DFT results

Task: estimate the r²SCAN result for orthorhombic BaHgSnS₄ [#40].
Answer: volume 28.6 Å³/atom
In the lab, BaHgSnS4 (Pnn2) shows a volume of 27.66 Å³/atom (diffraction).

Task: estimate the r²SCAN result for hexagonal Ti₂Fe₂AlC₃ [#194].
Answer: volume 10.4 Å³/atom

Q: What does r²SCAN give for orthorhombic Be₂(SO₄)F₂ [#43]?
A: The volume is 11.8 Å³/atom.

Task: estimate the rev-vdW-DF2 result for orthorhombic NaTaS₃ [#63].
Answer: volume 19.4 Å³/atom

Task: estimate the r2SCAN+U result for triclinic Ca₂Ni₃F₁₂ [#1].
Answer: volume 12.4 Å³/atom

Task: estimate the r²SCAN result for Ba3In2Pb2 [Immm].
Answer: volume 39.5 Å³/atom

Q: What does r2SCAN+U give for monoclinic CuMnF₄ [#14]?
A: The volume is 12.3 Å³/atom.

Q: What does r²SCAN give for monoclinic MnCr₄VS₈ [#12]?
A: The volume is 17.1 Å³/atom.

Q: What does r²SCAN give for tetragonal NaMn₂Ge₂ [#139]?
A: The volume is 18.8 Å³/atom.

Q: What does r²SCAN give for monoclinic Mn₆SiBC₂ [#12]?
A: The volume is 10.2 Å³/atom.

Task: estimate the r²SCAN result for matlockite-type BaClF.
Answer: volume 23.4 Å³/atom
Experimentally, BaClF (P4/nmm) has a volume of 23.25 Å³/atom (diffraction).

Q: What does r²SCAN give for tetragonal Mn₅CoGa₂ [#122]?
A: The volume is 13.0 Å³/atom.